Simulation summary

tetragonal Ti$_{2}$HfN$_{2}$O in #107, neutral titanium-on-hafnium antisite (TiHf), 30 atoms/cell
functional: LDA
density of electronic states g(E) within roughly 0.4 eV on either side of the Fermi level: 0.452 states/eV per atom

NiCu in Pm-3m
functional: PBE
volume per atom: 11.4 Å3/atom

trigonal GaIn$_{2}$P$_{3}$ in #156, magnesium substituting for indium (MgIn) (site 2 of 2), on 1 of 8 sublattice sites
functional: PW91
remark: doubtful: it includes the strain energy of another functional's geometry
ΔE$_{sub}$: 0.08 eV

1T-TiSSe in #156
functional: LDA
volume per atom: 19.0 Å3/atom

orthorhombic AgAu$_{2}$Pt$_{3}$(010) surface in #38, film thickness 6.9 Å
functional: PBEsol
theoretical E$_{gap}$: 0.00 eV

YAlO3 in R-3c
functional: revPBE
theoretical E$_{gap}$: 5.16 eV

monoclinic CsBSe$_{3}$ in #14
functional: PBE
mean interatomic distance between boron and its 4 nearest neighbouring atoms: 2.074 Å

inverse perovskite BaLiF$_{3}$, neutral fluorine interstitial (F$_{i}$), 40 atoms/cell
functional: LAK
net spin magnetisation per cell: 1 Bohr magnetons
maximum site-projected spin moment: 0.449 Bohr magnetons

tetragonal AgTi$_{2}$ in #139, indium substituting for silver (InAg), on 1 of 9 sublattice sites
functional: PET-OMAD-S (machine-learned potential)
ΔE$_{sub}$: -0.38 eV

Ni3Sn4 in C2/m, (001) surface, 10.2 Å film
functional: PBE
density of electronic states g(E) within roughly 0.2 eV on either side of the Fermi level: 0.622 states/eV per atom

orthorhombic Ti$_{7}$ZrN$_{4}$ in #38, neutral vacant nitrogen site (VN) (site 2 of 3), 24 atoms/cell
functional: PBE
density of electronic states g(E) within roughly 0.4 eV on either side of the Fermi level: 0.653 states/eV per atom

orthorhombic Ga$_{2}$InN$_{3}$ in #42
functional: rVV10
remark: doubtful
lattice constant a: 6.047 Å

monoclinic Mo$_{6}$C$_{5}$(110) surface in #12, film thickness 13.3 Å
functional: MACE-MPA-0 (machine-learned potential)
surface formation energy: 2.30 J m⁻²

orthorhombic MoWO$_{6}$ in #63
functional: PBEsol
lattice constant a: 7.536 Å
b lattice parameter: 7.896 Å
lattice parameter c: 7.498 Å

orthorhombic PtZrSi$_{2}$(100) surface in #31, film thickness 8.1 Å
functional: PBEsol
density of electronic states g(E) within roughly 0.2 eV on either side of the Fermi level: 0.367 states/eV per atom

hexagonal Li$_{3}$As(11$\bar{2}$0) surface in #191, film thickness 4.5 Å
functional: PBE+D3(BJ)
VBM depth below vacuum: 3.23 eV

MgGeO3 in R32
functional: PBE+D3(BJ)
volume per atom: 10.0 Å3/atom
measured: MgGeO3 (C2/c): volume = 10.88 Å³/atom (293 K, diffraction)

Al$_{2}$Ni, thin film exposing the (001) face, thickness ≈ 12 Å, indexed as {001} in the underlying tetragonal cell, Ge substituted for the outermost Al
functional: PBE
mean nearest-neighbor separation: 2.562 Å
out-of-plane distance between the outermost atoms: 11.00 Å
distance from a substituted site to the nearest host atom in the film: 2.667 Å

orthorhombic MoWTa in #38
functional: r2SCAN
heat of formation: -0.12 eV per atom

cubic Hf$_{4}$CN$_{3}$ in #221, neutral nitrogen-on-carbon antisite (NC), 32-atom simulation cell, with respect to the elemental phases
functional: PBEsol
defect formation energy: -1.65 eV

B1 TiC(001) surface, film thickness 12.9 Å
functional: revPBE
remark: doubtful: it includes the strain energy of another functional's geometry
surface formation energy: 1.47 J m⁻²
measured: TiC (Fm-3m): mean surface energy = 1.19 J/m² (polycrystal)

tetragonal barium tin fluoride BaSnF4 in No. 129, In-for-Sn substitution (In_Sn), 1/4 substitution
functional: r2SCAN+D3(BJ)
net spin magnetisation per cell: 0.999 Bohr magnetons
maximum site-projected spin moment: 0.402 Bohr magnetons

NaLiH4N2 in Fdd2, (010) surface, 8.4 Å film
functional: PBEsol+D3(BJ)
VBM depth below vacuum: 4.03 eV

Al$_{2}$NiRu, thin film exposing the (110) face, ~10 Å thick, outermost Al replaced by Ge
functional: LDA
density of electronic states g(E) within roughly 0.2 eV on either side of the Fermi level: 0.351 states/eV per atom

hexagonal In<sub>2</sub>GaAlO<sub>6</sub> in P-6m2, No. 187, neutral Al<sub>In</sub> center, 30-atom supercell, referenced to the pure elements
functional: SevenNet-0 (machine-learned potential)
defect formation energy: -2.94 eV

Na2FeO4 in Cmcm, Mg substituting for Na (6-fold site), 8.33% Mg
functional: r2SCAN+rVV10
net spin magnetisation per cell: 13 Bohr magnetons
maximum site-projected spin moment: 1.485 Bohr magnetons

Ag, (0001) film, about 7 Å thick
functional: PBEsol
E$_{vac}$ − E$_{F}$: 4.57 eV

cubic NiCo$_{3}$Si$_{8}$ in #221
functional: PET-OMat-S (machine-learned potential)
bulk modulus: 161 GPa

monoclinic HfSi$_{3}$O$_{8}$ in #5, neutral vacant oxygen site (VO) (site 2 of 4), 24-atom simulation cell, with respect to the elemental phases
functional: MACE-MPA-0 (machine-learned potential)
defect formation energy: 5.77 eV

trigonal Pt$_{2}$Sn$_{2}$S$_{7}$Se in #156
functional: PBE+D3(BJ)
lattice constant a: 3.634 Å
lattice parameter c: 21.38 Å

monoclinic Sn$_{4}$Ge$_{10}$SiC in #6
functional: r2SCAN
remark: doubtful: it includes the strain energy of another functional's geometry
heat of formation: 0.25 eV per atom

orthorhombic Cs$_{2}$SiAs$_{2}$ in #72
functional: PBE+D3(BJ)
theoretical max. energy gap near E$_{F}$: 1.058 eV
theoretical highest occupied to lowest unoccupied eigenvalue gap: 1.058 eV